DFT (LDA) run on HfFe₅B₂ (Immm), B-site Cl (ClB), 25% Cl doping finished: electronic density of states near the Fermi level (within about 0.4 eV) = 0.947 states/eV per atom, spin polarization near the Fermi level = -35.48 %, total spin moment per cell = 18.15 μB, largest local magnetic moment (spin contribution) = 2.113 μB
DFT-HSE06 run on ZrTiI₄, neutral Ti antisite on the Zr site (TiZr) in a sheet, supercell of 36 atoms finished: ionization energy = 4.46 eV
DFT-r2SCAN run on Ag₂SnTe₃ (Fdd2), Ag-site Zn (ZnAg) (site 1 of 3), sublattice concentration 1/8 finished: lattice parameter along the a axis = 9.166 Å, b = 27.36 Å, lattice constant c = 12.86 Å, ⟨dNN⟩ (dopant site, 4-fold coordination) = 2.693 Å, volume change per atom = -0.011 %
DFT-PBEsol run on Sr₅N₂SeS (Cm) (remark: doubtful) finished: average electronic part of the relative permittivity = 6.198, isotropically averaged refractive index n(λ → ∞) = 2.490
Hartree-Fock run on In₃Ga₃Al₂N₈ (Pm) finished: calculated widest band gap in the vicinity of the Fermi level = 9.497 eV, calculated highest occupied to lowest unoccupied eigenvalue gap = 9.497 eV
BEEF-vdW run on Sc₃RhNi₂Sn₃ (P6̄2m) finished: electronic density of states near the Fermi level (within about 0.2 eV) = 0.427 states/eV per atom
DFT-r2SCAN run on PdNiCu (110) surface (I4mm), thickness t = 5.6 Å finished: calculated bandgap energy = 0.00 eV
rev-vdW-DF2 run on La₂BiTe (R3̄m), Te-site Se (SeTe), sublattice concentration 1/7 finished: electronic density of states near the Fermi level (within about 0.4 eV) = 0.525 states/eV per atom
rVV10 run on Sb₂S₂Te (R3m) finished: ΔEf = -0.28 eV per atom
DFT-r2SCAN run on LaTa₂Si₂C (P4/mmm) finished: lattice parameter along the a axis = 4.300 Å, lattice constant c = 5.708 Å, density ρ = 8.953 g/cm3, average nearest-neighbor distance = 2.360 Å, mean Si–neighbor distance (5 nearest neighbors) = 2.649 Å
r2SCAN+D3(BJ) run on C₃N₂H₄I (C2/m) finished: average volume per atom = 12.5 Å³/atom
DFT-r2SCAN run on BeZnSi₂P₄ (I4̄), Zn-site Cu (CuZn), sublattice concentration 1/4 finished: lattice parameter along the a axis = 5.205 Å, lattice constant c = 10.39 Å, ⟨dNN⟩ (dopant site, 4-fold coordination) = 2.278 Å, volume change per atom = -0.892 %
HISS+SOC run on Ba₂Ni₃PdP₈ (P4̄m2) finished: calculated bandgap energy = 0.00 eV
DFT-HSE06 run on Ag₂AuVS₄ (100) surface (I4̄2m), thickness t = 11.1 Å finished: calculated direct band gap = 1.215 eV
DFT-HSE06 run on Fe4Pt3Pd2 (C2/m), (001) surface, 7.7 Å film (remark: doubtful: it includes the strain energy of another functional's geometry) finished: surface energy σ = 1.90 J/m^2
DFT-PBEsol run on Al₂WO₆ (P3̄1m) finished: minimum optical phonon frequency ω_min at the Γ point (imaginary modes negative) = 261.1 cm-1, average electronic part of the relative permittivity = 5.326, isotropically averaged refractive index n(λ → ∞) = 2.308, signed birefringence (nε − nω) = 0.202
DFT-PBEsol run on Zr2Si (I4/mcm), Sr substituting for Zr, 1 in 16 finished: ΔE_sub = 3.17 eV
DFT-PBEsol run on Zn4SeS2Te (I-4) finished: density ρ = 5.046 g/cm3, average nearest-neighbor distance = 2.378 Å, lattice parameter along the a axis = 5.602 Å, lattice constant c = 11.16 Å, mean Se–neighbor distance (4 nearest neighbors) = 2.456 Å, mean S–neighbor distance (4 nearest neighbors) = 2.336 Å
DFT-PBEsol run on Bi2O2Se (C2/c) finished: ΔEf = -0.91 eV per atom [experiment: Bi2O2Se (I4/mmm): formation enthalpy -437.7 kJ/mol (298 K, temperature dependence of measured decomposition pressure)]
DFT-HSE06 run on Pd₅CuSn₂ (Pbam), neutral Sn vacancy defect (VSn), supercell of 32 atoms finished: electronic density of states near the Fermi level (within about 0.4 eV) = 0.202 states/eV per atom
DFT-r2SCAN run on CaAg₂Ga (R3̄m) finished: electronic density of states near the Fermi level (within about 0.2 eV) = 0.359 states/eV per atom, mean carrier speed at the Fermi energy = 8.802 10⁵ m/s
DFT-PBEsol run on ScPdAuAg (I4̄m2), neutral Ag vacancy defect (VAg), supercell of 32 atoms finished: electronic density of states near the Fermi level (within about 0.4 eV) = 0.411 states/eV per atom
DFT-PBEsol run on Mn₄PAs₃ (Pm) finished: magnetization M = 0.76 μB/atom
HSE03 run on ZrMoN2 (R-3), neutral Mo vacancy (site 2 of 2), 48-atom cell (remark: doubtful: a reported test of magnetic order or of stability may not show what is said of it) finished: electronic density of states near the Fermi level (within about 0.4 eV) = 0.263 states/eV per atom